DFT results

We ran r2SCAN+rVV10 on HgGa3 in R-3m and found that its free-carrier plasma frequency along the direction where it is highest is 8.66 eV and its range of the plasma energy ħω_p over all directions (highest minus lowest) is 1.40 eV.
We ran DFT (r2SCAN) on Li2PtP in R-3m and found that its formation energy from the elements is -0.81 eV atom⁻¹.
When Rb2SBr6 in Fm-3m (gap: G0W0) is calculated with the Bethe-Salpeter equation (on r2SCAN's bands), the BSE binding energy of the lowest singlet exciton is 0.612 eV, the splitting between the lowest singlet exciton and the first bright exciton is 39 meV, the first bright exciton's total oscillator strength is 1.08 per nm³, the first bright exciton's oscillator strength in its most strongly absorbed polarisation is 1.1 per nm³ and the ΔEST is 459.3 meV.
We ran r2SCAN+rVV10 on YBrCl4 in P21 and found that its formation energy from the elements is -1.83 eV atom⁻¹.
When rock-salt PaAs is calculated with isotropic Eliashberg theory in PBEsol, with spin-orbit coupling, the Tc obtained from the isotropic Eliashberg equations with spin–orbit coupling (SOC) is 0.0 K.
When InSb2Se4Br in R3m is calculated with r2SCAN+rVV10, the total magnetic moment per atom is 0.00 Bohr magnetons per atom.
We ran DFT (r2SCAN) on NaAlSi3O8 in P-4 and found that its formation energy from the elements is -2.98 eV atom⁻¹. Experimentally, NaAlSi3O8 (low albite, P-1) has a formation enthalpy of -3935.1 kJ/mol, or -3.1373 eV/atom (298 K, from the elements, adjusted for consistency with phase equilibria).
When tetragonal perovskite TiSnO3 is calculated with r2SCAN+rVV10, the density ρ is 5.52 g/cm³, the decomposition energy ΔEd (compound minus competing phases) is 90 meV atom⁻¹ and the cohesion energy is 5.91 eV atom⁻¹.
We ran DFT (r2SCAN) on Ti2NbO2N3 in C2/m (remark: without LO-TO splitting) and found that its top zone-centre optical mode is 771 cm-1.
When TcIr3PtBe3 in I4/mmm is calculated with time-dependent r2SCAN, the energy loss at the strongest EEL peak by time-dependent density functional theory is 28.2 eV.
When Ag2ZrBr6 in P-31m is calculated with r2SCAN+rVV10, the decomposition energy ΔEd (compound minus competing phases) is 19 meV atom⁻¹.
When RbSn2F5 in Imm2 is calculated with hybrid DFT (HSE06), the calculated band-gap energy is 4.45 eV.
When NaMg2RhPd2 in P4/mmm is calculated with DFT (r2SCAN), the r2SCAN electron-phonon resistivity at room temperature in the lowest-resistivity direction is 3.47 μΩ-cm, the ratio of the largest to the smallest principal resistivity calculated with r2SCAN is 1.38, the Ziman resistivity ρe-ph at T = 77 K (r²SCAN) is 0.70 μΩ-cm, the temperature coefficient of resistivity (TCR) due to electron-phonon scattering at room temperature, calculated with r2SCAN is 0.356 % per K, the r2SCAN Drude scattering time τ at room temperature is 38.3 fs and the unscreened plasma frequency ωp from the r²SCAN functional is 5.78 eV.
When CsBrCl4 in C2/m is calculated with evGW0, the calculated band-gap energy is 5.18 eV.
We ran the Bethe-Salpeter equation (on r2SCAN's bands) on xenotime-type LuPO4 (gap: G0W0) and found that its BSE binding energy of the lowest singlet exciton is 2.643 eV, its energy of the first non-dark singlet exciton relative to the lowest singlet is 0.000 meV and its ΔEST is 451.6 meV.
We ran hybrid DFT (HSE06) on alpha-Bi2O3 in P21/c and found that its calculated Eg^dir is 3.51 eV. Experiment gives Bi2O3 (β, tetragonal, P-421c) a band gap of 2.58 eV.
When Li2CaGeO4 in I-42m is calculated with hybrid DFT (HSE06), the cell volume per atom is 10.9 Å^3/atom. As measured, it has a volume of 10.89 Å³/atom (diffraction).
We ran r2SCAN with independent particles and HSE06's gap, at 589 nm on Hg3TiGeF10 in P21 and found that its birefringence at 589 nm (if below the direct band gap) is 0.492 and its n at 589 nm (for ħω < direct Eg) is 1.95.
When Ba2Y5Mg6 in I4/mmm is calculated with DFT (PBEsol), the cell volume per atom is 30.2 Å^3/atom.
When BaHg2I2 in P-3m1 (element: Ba) is calculated with r2SCAN+rVV10, harmonic, the lowest zone-center optical phonon frequency (dispersion-corrected r2SCAN, negative if imaginary) is 19 cm-1, the r2SCAN frequency of the highest-lying Γ phonon before the LO-TO correction is 108 cm-1, the softest cell-doubling zone-boundary phonon in r2SCAN (imaginary frequencies given as negative) is -18 cm-1, the most negative vibrational frequency with the r2SCAN meta-GGA (0 if all frequencies are real) is -18 cm-1 and the maximum phonon energy ħω_max (r²SCAN) is 122 cm-1.
We ran DFT (r2SCAN) on OsSn2 in Fm-3m and found that its formation energy from the elements is 0.23 eV atom⁻¹.
When Sr2Pb in P63/mmc is calculated with DFT (r2SCAN), the total magnetic moment per atom is 0.00 Bohr magnetons per atom.
When LiNi2P2 in I4/mmm is calculated with DFT (PBEsol), the total magnetic moment per atom is 0.00 Bohr magnetons per atom.
When RbCdBr3 in Pnma is calculated with r2SCAN+rVV10, the total magnetic moment per atom is 0.00 Bohr magnetons per atom.
We ran r2SCAN, of the electrons alone, at long wavelengths on ZnBe(SeCN)4 in P-4 and found that its refractive index is 1.733 and its birefringence is 0.193.
We ran DFT (r2SCAN) on NaLu2AuO4 in P-3m1 and found that its density ρ is 9.21 g/cm³, its decomposition energy ΔEd (compound minus competing phases) is 47 meV atom⁻¹ and its cohesion energy is 5.80 eV atom⁻¹.
When Li4BeWN4 in Pmmn is calculated with a learned potential, on a structure that the potential relaxed and DFT didn't, the V_MLIP (MLIP-relaxed geometry, not DFT-relaxed) is 9.71 Å^3/atom, the MLIP formation energy (MLIP-relaxed structure, no DFT relaxation) is -0.785 eV atom⁻¹ and the MLIP energy above competing phases (MLIP-relaxed structure, no DFT relaxation) is 73 meV atom⁻¹.
When LaCuSi in P63/mmc is calculated with DFT (r2SCAN), the formation energy from the elements is -0.67 eV atom⁻¹.
We ran DFT (r2SCAN) on CaTl5O2 in R-3m and found that its cell volume per atom is 23.8 Å^3/atom.
We ran r2SCAN with the coupling to phonons on TiRuRhIn in R-3m and found that its r2SCAN Sommerfeld coefficient is 1.21 mJ/(mol K²).
We ran r2SCAN+rVV10 on rock-salt ScBi in Fm-3m and found that its density ρ is 7.88 g/cm³, its cohesion energy is 4.24 eV atom⁻¹ and its electronic DOS g(EF) is 0.16 per eV per atom.
We ran r2SCAN+rVV10 on Ca3PtO4 in C2/m and found that its cell volume per atom is 13.3 Å^3/atom.